{"formula": "CaMgAu2", "sg": "P4/mmm", "xc": "HSE06", "formation energy per atom [eV/atom]": -0.64}
{"formula": "IrSbTe", "sg": "P213", "xc": "HSE06", "formation energy per atom [eV/atom]": -0.61}
{"formula": "NiSi2", "sg": "Pnnm", "xc": "RPA@r²SCAN", "formation energy per atom [eV/atom]": -0.11, "experiment": "NiSi2 (CaF2 type, Fm-3m): formation enthalpy = -20.7 kcal/mol, or -0.299 eV/atom"}
{"formula": "TiNb2C2", "sg": "Immm, #71", "xc": "HSEsol+SOC", "V/N [Å^3/atom]": 12.5}
{"formula": "In4N2AsSb", "sg": "Pmm2, #25", "xc": "r2SCAN", "V/N [Å^3/atom]": 22.6}
{"formula": "Al4NP2Sb", "sg": "P-4m2, #115", "case": "+1.6% biaxial strain in the (110) plane", "xc": "MACE-MPA-0 (machine-learned potential)", "V/N [Å^3/atom]": 19.5}
{"formula": "MoW2N3", "sg": "Cm, #8", "xc": "r2SCAN", "crystallographic density D_x [g/cm³]": 13.77, "average nearest-neighbour interatomic distance [Å]": 2.155, "length of lattice vector a [Å]": 7.567, "b lattice parameter [Å]": 2.858, "c [Å]": 5.735, "lattice parameter β (conventional cell) [deg]": 100.5}
{"formula": "BaLaPd2", "sg": "P4/mmm", "xc": "GAM", "V/N [Å^3/atom]": 29.3}
{"formula": "Cs2NiF5", "sg": "P4/mmm, #123", "case": "-2.4% uniaxial strain along [001]", "xc": "r²SCAN+rVV10", "magnetic moment per atom [μ_B/atom]": 0.00}
{"formula": "CaGeO2S", "sg": "P4mm, #99", "xc": "r2SCAN", "V/N [Å^3/atom]": 14.8}
{"formula": "La3AlO", "sg": "Pm-3m, #221", "case": "on the lattice of La3SnO", "xc": "HSE06", "remark": "doubtful", "N(E) within ~0.2 eV of E_F [states/eV per atom]": 0.397}
{"formula": "V3GeS8", "sg": "Immm, #71", "xc": "MACE-MPA-0 (machine-learned potential)", "V/N [Å^3/atom]": 18.0}
{"formula": "SrLaFe", "sg": "Cmcm, #63", "xc": "PBEsol", "V/N [Å^3/atom]": 31.4}
{"formula": "rhombohedral alite (C3S)", "case": "-1.2% biaxial strain in the (10-10) plane", "xc": "r2SCAN", "strain energy per atom [meV atom⁻¹]": 2.421, "average in-plane stress (σ_xx + σ_yy)/2 (tensile > 0) [GPa]": -2.417}
{"formula": "HfZr2Pt3Zn3", "sg": "Amm2, #38", "xc": "r²SCAN+rVV10", "remark": "doubtful: it includes the strain energy of another functional's geometry", "formation energy per atom [eV/atom]": -0.90}
{"formula": "NbFeAs", "sg": "F-43m, #216", "xc": "r2SCAN", "length of lattice vector a [Å]": 5.662, "crystallographic density D_x [g/cm³]": 8.184, "average nearest-neighbour interatomic distance [Å]": 2.452}
{"formula": "W2GaC", "sg": "P63/mmc, #194", "case": "at 3 GPa", "xc": "HSE12", "calculated bandgap [eV]": 0.00}
{"formula": "VFeRhPt", "sg": "Pmmm, #47", "case": "+1% uniaxial strain along [001]", "xc": "r2SCAN", "remark": "doubtful", "longest Rh–X distance (X = first-shell neighbor) [Å]": 2.730, "average transverse strain [%]": -0.325}
{"formula": "NOClF4", "sg": "I4cm", "case": "at 3 GPa", "xc": "r²SCAN+D3(BJ)", "remark": "without LO-TO splitting", "highest-frequency Γ mode without LO–TO splitting [1/cm]": 2295}
{"formula": "LaScGe2O7", "sg": "C2, #5", "xc": "r²SCAN50", "calculated bandgap [eV]": 9.20}
{"formula": "NaRbBi2S4", "sg": "C2, #5", "xc": "HSE06", "calculated minimum direct band gap [eV]": 2.282}
{"formula": "LaZrPO6", "sg": "P312, #149", "xc": "PBEsol", "hole effective mass m_h* harmonically averaged over directions [m0]": 1.153, "polycrystalline shear modulus in the Voigt-Reuss-Hill approximation [GPa]": 60.30, "modulus of elasticity (Hill average) [GPa]": 160.6, "C11 [GPa]": 294.9, "C12 [GPa]": 158.5}
{"formula": "LiAlSe2", "sg": "I4/mcm", "xc": "optB88-vdW", "calculated minimum direct band gap [eV]": 2.673, "experiment": "LiAlSe2 (Pna21): band gap = 3.6 eV (powder, optical band gap)"}
{"formula": "Mg4InNbO8", "sg": "F-43m, #216", "xc": "PET-MAD-S 1.6 (machine-learned potential)", "frequency of the lowest Γ-point optical mode (negative values denote imaginary frequencies) [1/cm]": 132.2, "direction-averaged lattice contribution to the thermal conductivity at 300 K [W/(m·K)]": 10.04, "Tr(κ_L)/3 at 300 K with zero isotopic mass variance [W/(m·K)]": 10.07}